crystal; symmetry; case; experiment; theory; remark; result
Ga2SnI6; R3, #146; In_Sn center, site fraction 1/4; -; MS1; -; "net spin magnetisation per cell 0.999 μ_B; largest on-site spin moment 0.312 μ_B"
Sc2AgAuAl2; P3; -; -; HISS; -; electronic DOS in a window of about ±0.4 eV centered on the Fermi energy 0.206 states/eV per atom
Sn3GeS4Se4; P222, #16; -; -; r2SCAN50; -; calculated band gap Eg 4.94 eV
SrZn11; I41/amd, #141; Hg_Zn center (site 1 of 3), site fraction 1/22; -; PET-OMat-S (machine-learned potential); -; substitutional energy 0.23 eV
Sc2TiZn3; P4/mmm; -; -; DFT (LDA); doubtful: it includes the strain energy of another functional's geometry; E_form -0.30 eV per atom
CdZn3S4; R3m; (11-20) surface, 3.9 Å film; Cd0.25Zn0.75S (alloy, P63mc): band gap = 3.2 eV (film, optical absorption); HISS; -; calculated band gap Eg 4.20 eV
Ba3Ti2InO9; P-3m1; neutral Ti interstitial, 30-atom cell; -; MS0; -; "electronic DOS in a window of about ±0.4 eV centered on the Fermi energy 0.011 states/eV per atom; net spin magnetisation per cell 0.000 μ_B; largest on-site spin moment 0.000 μ_B"
Au6Si; P4/mmm; Cu substituting for Au (site 2 of 3), 1 in 24; -; DFT-r2SCAN; -; electronic DOS in a window of about ±0.4 eV centered on the Fermi energy 0.300 states/eV per atom
La4Y2C3Se3; C2/m, #12; -; -; DFT-PBEsol; -; "Voigt–Reuss–Hill shear modulus 50.64 GPa; VRH Young's modulus 127.5 GPa; highest Γ-point phonon frequency of the simulation cell 393.7 cm^-1; isotropic Poisson ratio (VRH) 0.259; vL (polycrystal) 5.007 km/s; transverse wave speed cT in a polycrystalline solid 2.855 km/s"
Sc4Pt3Ga; R-3m, #166; -; -; DFT-PBEsol; -; electronic DOS in a window of about ±0.4 eV centered on the Fermi energy 0.650 states/eV per atom
ordered GaP0.875As0.125; P1, #1; neutral V_Ga center (site 2 of 8), supercell size: 32 atoms, reference: pure elements; -; DFT-HSE06; doubtful: it includes the strain energy of another functional's geometry; E_f 5.15 eV
AgCu5; P4/mmm, #123; -; -; EAM (force field); -; lowest optical phonon frequency at Γ (imaginary shown as negative) 77.94 cm^-1
V5Se4; I4/m; Ru substituting for V (12-fold site), 1 in 15; -; HISS; doubtful: a missing or small moment may come from starting with too little spin, or none; electronic DOS in a window of about ±0.4 eV centered on the Fermi energy 0.379 states/eV per atom
kagome-staircase nickel orthovanadate; -; Hf_V center, site fraction 1/4; -; MS1; -; "net spin magnetisation per cell 11 μ_B; largest on-site spin moment 1.645 μ_B"
SnSi3CGe3; Pm, #6; P_Ge center (site 3 of 6), site fraction 1/12; -; DFT-r2SCAN; -; "a-axis length 7.727 Å; b 3.820 Å; c-axis lattice parameter 11.28 Å; average bond length at the dopant site (4 nearest neighbors) 2.408 Å; relative change in volume per atom -0.805 %"
W2RuSe4 (010); P-1, #2; 13.2 Å slab; -; DFT-PBEsol; -; electron affinity χ 4.32 eV
Hf2Pd2Au; -; (001) film, about 10 Å thick (on the ordered crystal's own axes), with Ag for the outermost Au; -; DFT-r2SCAN; -; work function 4.26 eV
B3AlNAs3; Amm2; -; -; DFT-r2SCAN; -; volume 13.2 Å3/atom
V4N3 (100); I4/mmm, #139; 6.1 Å slab; -; HISS; -; calculated band gap Eg 0.00 eV
Mg2PdZn5; I4/mmm, #139; -; -; DFT-r2SCAN; doubtful: the k-mesh, or the interpolation on it, may be too coarse; "a-axis length 5.460 Å; c-axis lattice parameter 8.171 Å"
Cs2InCrI5Cl; I4mm, #107; -; -; DFT-HSE06; not the ground state; volume 42.1 Å3/atom
VW; Imma; (001) surface, 13.0 Å film; -; DFT-r2SCAN; -; work function 4.90 eV
VNb2TaO8; Imm2; (010) surface, 3.4 Å film; -; MACE-MPA-0 (machine-learned potential); not the ground state; surface energy σ 0.88 J/m2
Rb2WClI5; I4mm, #107; -; -; PET-MAD-S 1.6 (machine-learned potential); -; E_form -1.04 eV per atom